Computed values

We ran r2SCAN+rVV10 on Laves phase KBi2 and found that its ω_max(Γ) without LO-TO splitting is 101 cm⁻¹, its minimum optical vibrational frequency is 26 cm⁻¹ and its frequency of K vibrating in phase with its periodic images is 94 cm⁻¹.

We ran r2SCAN+rVV10 on BaZrCl6 (#148) and found that its ω_max(Γ) without LO-TO splitting is 329 cm⁻¹, its frequency of the most intense Raman mode in the 120–400 cm⁻¹ range is 169 cm⁻¹, its Raman scattering efficiency of the strongest peak in the 120–400 cm⁻¹ range is 208.2 10⁻⁹ per cm and steradian, its Raman efficiency summed over all non-longitudinal modes between 120 and 400 cm⁻¹ is 450.9 10⁻⁹ per cm and steradian and its peak area of the strongest Raman mode in the 120–400 cm⁻¹ region normalized to the area of the entire spectrum is 43 %.

When Ba2TiO4 (Cmcm) is calculated with r2SCAN+rVV10, the ω_max(Γ) without LO-TO splitting is 597 cm⁻¹, the frequency of the most intense Raman mode in the 120–400 cm⁻¹ range is 132 cm⁻¹, the Raman scattering efficiency of the strongest peak in the 120–400 cm⁻¹ range is 1169.6 10⁻⁹ per cm and steradian, the Raman efficiency summed over all non-longitudinal modes between 120 and 400 cm⁻¹ is 2318.6 10⁻⁹ per cm and steradian and the peak area of the strongest Raman mode in the 120–400 cm⁻¹ region normalized to the area of the entire spectrum is 35 %.

When LiSc2MoSi2 (#11) is calculated with r²SCAN, the ω_max(Γ) without LO-TO splitting is 423 cm⁻¹, the minimum optical vibrational frequency is 124 cm⁻¹ and the rms vibrational wavenumber is 269 cm⁻¹.

When CsRhSe2 (#166) is calculated with r2SCAN+rVV10, the ω_max(Γ) without LO-TO splitting is 231 cm⁻¹, the frequency ω of the phonon with the highest Raman intensity is 177 cm⁻¹, the Raman efficiency of the most intense line above 50 cm⁻¹ is 7151.4 10⁻⁹ per cm and steradian, the total Raman dS/dΩ (non-LO modes with ω > 50 cm⁻¹) is 7995.6 10⁻⁹ per cm and steradian and the integrated intensity of the strongest Raman peak relative to the total above 50 cm⁻¹ (LO modes excluded) is 89 %.

We ran r²SCAN on RbSnF3 (#11) and found that its ω_max(Γ) without LO-TO splitting is 501 cm⁻¹, its frequency of the most intense Raman mode in the 120–400 cm⁻¹ range is 151 cm⁻¹, its Raman scattering efficiency of the strongest peak in the 120–400 cm⁻¹ range is 8.6 10⁻⁹ per cm and steradian, its Raman efficiency summed over all non-longitudinal modes between 120 and 400 cm⁻¹ is 24.1 10⁻⁹ per cm and steradian and its peak area of the strongest Raman mode in the 120–400 cm⁻¹ region normalized to the area of the entire spectrum is 9 %.

We ran r2SCAN+rVV10 on double perovskite cesium sodium scandium chloride and found that its ω_max(Γ) without LO-TO splitting is 304 cm⁻¹, its frequency of the most intense Raman mode in the 120–400 cm⁻¹ range is 147 cm⁻¹, its Raman scattering efficiency of the strongest peak in the 120–400 cm⁻¹ range is 115.1 10⁻⁹ per cm and steradian, its Raman efficiency summed over all non-longitudinal modes between 120 and 400 cm⁻¹ is 171.6 10⁻⁹ per cm and steradian and its peak area of the strongest Raman mode in the 120–400 cm⁻¹ region normalized to the area of the entire spectrum is 61 %. When Cs2NaScCl6 (Fm-3m) is measured, the highest zone-centre phonon is 294 cm⁻¹ (Raman spectroscopy).

When LaAgMo2O8 (I-4) is calculated with r²SCAN, the ω_max(Γ) without LO-TO splitting is 892 cm⁻¹, the frequency of the most intense Raman mode in the 120–400 cm⁻¹ range is 312 cm⁻¹, the Raman scattering efficiency of the strongest peak in the 120–400 cm⁻¹ range is 337.5 10⁻⁹ per cm and steradian, the Raman efficiency summed over all non-longitudinal modes between 120 and 400 cm⁻¹ is 963.9 10⁻⁹ per cm and steradian and the peak area of the strongest Raman mode in the 120–400 cm⁻¹ region normalized to the area of the entire spectrum is 12 %.